tetragonal Zr3HfO8 (P-4m2, tetragonal)
functional: HSE06@PBE
calculated band gap: 6.15 eV

tetragonal LiAs (P4/mmm, tetragonal)
functional: PBEsol
V/N: 15.7 Å^3/atom
experimental value: LiAs (P21/c): volume 18.01 Å³/atom (diffraction)

tetragonal Li3Sb (P4/mmm, tetragonal)
functional: PET-OMat-S (machine-learned potential)
V/N: 18.3 Å^3/atom
experimental value: Li3Sb (Fm-3m): volume 17.75 Å³/atom (diffraction)

monoclinic CoKSe2 (C2/c, monoclinic)
functional: MACE-MPA-0 (machine-learned potential)
remark: not the ground state
Hill-averaged shear modulus GH: 7.11 GPa
Young's modulus E in the Hill approximation: 18.89 GPa

MoPtS4 (P-6m2)
functional: PBE+D3(BJ)
cell length a: 3.247 angstrom
c: 11.75 angstrom
crystal density: 6.491 g/cm^3
average nearest-neighbor distance: 2.421 angstrom
shortest S nearest-neighbour distance: 2.419 angstrom
distance from sulfur to the furthest atom in its first coordination sphere: 2.423 angstrom

rhombohedral Ga5P2As3 (R3m, rhombohedral), under uniaxial strain of +2.25% in the [11-20] direction
functional: PET-OMAD-S+D3(BJ) (machine-learned potential)
V/N: 21.2 Å^3/atom

tetragonal CoCdO3 (P4/mmm, tetragonal), under an applied pressure of 8 GPa
functional: PBEsol
change in cell volume: -4.132 %

orthorhombic Sn2SiGeO8 (Cmmm, orthorhombic), under an applied pressure of 8 GPa
functional: SevenNet-0 (machine-learned potential)
V/N: 10.3 Å^3/atom

ScInO3 (R3c)
functional: WC
calculated smallest direct gap: 2.822 eV

monoclinic Ti2ZrHfS8 (Pm, monoclinic)
functional: PBEsol
V/N: 18.2 Å^3/atom

Bi2S3, ultrathin sheet, +1.5% uniaxial strain along the shortest lattice vector
functional: PBE
average nearest-neighbor distance: 2.793 angstrom
thickness excluding van der Waals radii: 6.595 angstrom
shortest Bi nearest-neighbour distance: 2.741 angstrom
distance from bismuth to the furthest atom in its first coordination sphere: 3.008 angstrom
in-plane transverse strain: -0.407 %

monoclinic TiZr6GeO16 (C2, monoclinic), -2.4% (001) biaxial strain
functional: r2SCAN
V/N: 10.9 Å^3/atom

cubic SnZn2Hg (F-43m, cubic), under an applied pressure of 4 GPa
functional: PBE
⟨vF⟩: 11.98 10⁵ m/s

half-Heusler SnAuMg (F-43m, cubic), under uniaxial strain of +1.2% in the [110] direction
functional: PBEsol
crystal density: 8.498 g/cm^3
average nearest-neighbor distance: 2.777 angstrom
shortest Sn nearest-neighbour distance: 2.778 angstrom
distance from tin to the furthest atom in its first coordination sphere: 2.790 angstrom
mean transverse normal strain: -0.360 %

trigonal GaInP2 (P3m1, trigonal), (0001) biaxial strain, ε∥ = +2.4%, ε⊥ = 0
functional: LDA
calculated smallest direct gap: 0.298 eV
experimental value: unstrained Ga0.5In0.5P (alloy, F-43m): band gap 1.92 eV (298 K, totally disordered alloy, near 1:1 Ga:In)

trigonal Ti2Si3C5 (P3m1, trigonal), under uniaxial strain of +1.6% in the [1-100] direction
functional: LDA
electron band mass: 0.84 m_0